DFT results

* TaTi2Sb (P4/mmm, No. 123): LDA density of states within about 0.2 eV of the Fermi level 0.702 states/eV per atom, mean Fermi velocity 3.456 10⁵ m/s
* Mn4TiSc (F-43m, No. 216), -3% biaxial strain parallel to (111): PBEsol volume 12 Å³/atom
* manganese monogermanide (P2_13, No. 198), at 10 GPa: r2SCAN (remark: without LO-TO splitting) highest zone-center phonon frequency 330 cm-1
* Zn3Cd2Te5 (I-4m2, No. 119), with the lattice vectors of Mg2Zn3Te5: r2SCAN lowest optical phonon at the zone centre (negative if imaginary) 31.59 cm⁻¹
* Cd4Mg2S3Se3 (P3m1, No. 156), -1% biaxial strain parallel to (0001): PBEsol (remark: doubtful) mean electronic relative permittivity 5.973, long-wavelength refractive index (mean over directions) 2.444
* SnIrSc2 (P4/mmm, No. 123): PBEsol density of states within about 0.2 eV of the Fermi level 0.573 states/eV per atom, shear modulus (Hill average) 41.34 GPa, Young's modulus (Hill average) 109.3 GPa, elastic constant C11 189.2 GPa, elastic constant C12 50.51 GPa, elastic constant C13 77.75 GPa
* Al3FeMn2 (P4/mmm, No. 123): PBEsol formation energy -0.3 eV/atom
* CoMo3 (Cmmm, No. 65): AM05 formation energy 0.1 eV/atom
* ruthenium diselenide (C2/m, No. 12): rVV10 volume 21 Å³/atom; vs experimental value: RuSe2 (Pa-3): volume 17.42 Å³/atom (diffraction)
* NbN (I41md), +2.4% biaxial strain in the (001) plane: PBEsol+DMFT calculated band gap 0.7 eV; vs experimental value: unstrained NbN (Fm-3m): band gap 0 eV (a metal, no gap)
* Pt2CsFr3H4 (Amm2, No. 38): PBEsol volume 26 Å³/atom
* MgZr2ScN (P4/mmm, No. 123), +0.8% biaxial strain parallel to (001): PET-OMat-S (machine-learned potential) energy relative to the unstrained cell 1.868 meV/atom, mean in-plane stress, positive in tension 1.995 GPa
* GaCsTe2 (C2/c, No. 15): LDA formation energy -0.8 eV/atom
* CdBiS2Br (C2/m): PBEsol mean electronic relative permittivity 9.090, long-wavelength refractive index (mean over directions) 3.015
* Sr4TeSe3 (R-3m, No. 166): r2SCAN static dielectric constant 11
* AuPdZr2 (P4/mmm, No. 123): r2SCAN (remark: without LO-TO splitting) highest zone-center phonon frequency 203 cm-1
* diamond-cubic germanium, at 2 GPa: GFN1-xTB (tight binding) density of states within about 0.2 eV of the Fermi level 0.029 states/eV per atom
* Ta2GeSi3 (P4/nmm, No. 129): r2SCAN+D3(BJ)-ATM+SOC density of states within about 0.4 eV of the Fermi level 0.256 states/eV per atom
* Cu2AgI4 (P-42m, No. 111): HSE06 shear modulus (Hill average) 6.16 GPa, Young's modulus (Hill average) 16.73 GPa, elastic constant C11 26.72 GPa, elastic constant C12 17.83 GPa, elastic constant C13 16.97 GPa, elastic constant C33 21.63 GPa
* AlB3P4 (Cm, No. 8), +0.8% biaxial strain parallel to (010): r2SCAN calculated smallest direct gap 1.017 eV
* Na2HgGeSe4 (I-42m): r2SCAN hole mass (harmonic mean over directions) 0.909 m_e
* ZnMgO2 (Pmmn, No. 59), at 4 GPa: TASK calculated smallest direct gap 4.898 eV; vs experimental value: ZnMgO2 (alloy, P63mc): band gap 4.5 eV (film)
* La4S2TeSeH4 (C2/m, No. 12), +1.5% biaxial strain parallel to (010): HSE06 calculated smallest direct gap 2.791 eV
* MgBiO3 (R3): r2SCAN lowest optical phonon at the zone centre (negative if imaginary) 102.7 cm⁻¹, mean electronic relative permittivity 5.081, long-wavelength refractive index (mean over directions) 2.254